Computed values

Within vdW-DF-cx, PdSBr [C2/m] (remark: doubtful) is found to have an average electron effective mass of 0.60 m_0.
ordered CuZn0.5Cd0.5GaS3 [P1] (+1.2% biaxial strain in the (001) plane) was studied in HSE06, where its average electron effective mass equals 0.18 m_0.
Within LDA, CoI3 [C2/m] (+1.6% uniaxial strain along [010]) (remark: doubtful) is found to have an average electron effective mass of 0.96 m_0.
tetragonal perovskite strontium zirconate (at 6 GPa) was studied in LDA, where its average electron effective mass equals 0.71 m_0.
silver carbonate (Ag2CO3) [P21/m] (+1% uniaxial strain along [001]) was studied in r2SCAN, where its average electron effective mass equals 0.73 m_0.
fcc argon [Fm-3m] was studied in LDA, where its average electron effective mass equals 0.60 m_0. In experiments on Ar (Fm-3m), the electron mass is 0.45 m_e (solid, from Wannier series of methyl iodide impurity, impurity absorption spectra).
Within TASK, Ba2TlNbO6 [R-3] (-0.8% uniaxial strain along [0001]) is found to have an average electron effective mass of 0.33 m_0.
C2H8N4O3 [P21/c] (at 0.5 GPa) was studied in r2SCAN+D4, where its average electron effective mass equals 2.85 m_0.
Within r2SCAN, Cd7BeS6Se2 [P3m1] (+2% biaxial strain in the (11-20) plane) is found to have an average electron effective mass of 0.16 m_0.
Within HSE06, GeSeO [P31] is found to have an average electron effective mass of 0.36 m_0.
Within rVV10, C16H12N8Se2 [P-1] (remark: doubtful) is found to have an average electron effective mass of 6.34 m_0.
Within PBEsol+D3, C4H9N7 [P21/m] (at 2 GPa) (remark: doubtful) is found to have an average electron effective mass of 2.06 m_0.
Sr2LaTaO6 [R-3] was studied in vdW-DF-C09, where its average electron effective mass equals 0.66 m_0.
Within r2SCAN, CaF2 [Fm-3m] (+3% biaxial strain in the (110) plane, other dimensions held) is found to have an average electron effective mass of 0.56 m_0.
OCl2 [I41/amd] (at 1 GPa) was studied in EV93, where its average electron effective mass equals 1.09 m_0.
C2H6Zn [P21/c] was studied in r2SCAN+rVV10, where its average electron effective mass equals 0.83 m_0.
B2AsSb [R3m] was studied in PBEsol, where its average electron effective mass equals 0.31 m_0.
Within r2SCAN, Cs2HfBr5I [I4mm] (-1% biaxial strain in the (110) plane) (remark: doubtful) is found to have an average electron effective mass of 1.51 m_0.
Within PBEsol, LuScH4F2 [I4/mmm] is found to have an average electron effective mass of 0.86 m_0.
Within r2SCAN, sodium lanthanum titanate (NaLaTi2O6) [P4/mmm] (-1% biaxial strain in the (100) plane) (remark: doubtful) is found to have an average electron effective mass of 0.65 m_0.
A sheet of Ge2SeTe was studied in r2SCAN, where its average electron effective mass equals 0.10 m_0.
Within PBEsol, Zr3Si3N8 [R3] is found to have an average electron effective mass of 1.05 m_0.
zinc selenide (ZnSe) [R3m] was studied in N12, where its average electron effective mass equals 0.11 m_0. In experiments on ZnSe (F-43m), the electron mass is 0.13 m_e.
M'-LuTaO4 [P2/c] (-0.75% biaxial strain in the (010) plane) was studied in SCAN, where its average electron effective mass equals 1.93 m_0.